Calculated properties

formula & symmetry & system & experiment & theory & result \\
\hline
BeSnP₂ (beryllium tin phosphide) & I4̄2d & - & - & a model fitted to full electron-phonon transport (PBEsol, on bands fitted to HSE06's, with spin-orbit coupling) & optimal orientation-averaged p-type S²σ from a model fitted to full e-ph matrix elements 27 μW/(cm K²) \\
ZnWO₄ (zinc tungsten oxide) & P2/c & - & thermal conductivity = 4.76 W/(m K) (along a, 300 K, steady-state longitudinal heat flow), thermal conductivity = 4.54 W/(m K) (along c, 300 K, steady-state longitudinal heat flow) & r²SCAN & r2SCAN-BTE κl ∥ a at room temperature 4.17 W m-1 K-1; κ_lat,b (300 K, BTE, r2SCAN) 2.57 W m-1 K-1; c-axis lattice thermal conductivity at room temperature from the Boltzmann transport equation with r2SCAN 6.36 W m-1 K-1; thermal-conductivity-weighted median phonon mean free path at room temperature from r2SCAN BTE calculations 12.1 nm; κL (avg., isotopically pure, 300 K, r2SCAN-BTE) 4.39 W m-1 K-1; 4-phonon to total scattering rate ratio for heat-carrying modes (phonon BTE, r2SCAN, 300 K) 8.3 % \\
ReOs₃Si₄ (rhenium osmium silicide) & R3 & - & - & Ziman's formula (on r2SCAN's electron-phonon coupling, with PBEsol's spin-orbit correction) & temperature coefficient of the phonon-limited resistivity at room temperature (r2SCAN, with any spin-orbit correction) 0.377 % per K \\
Ru-Ir compound RuIr₂ & Immm & (031) slab & - & r²SCAN & work function φ 5.34 eV \\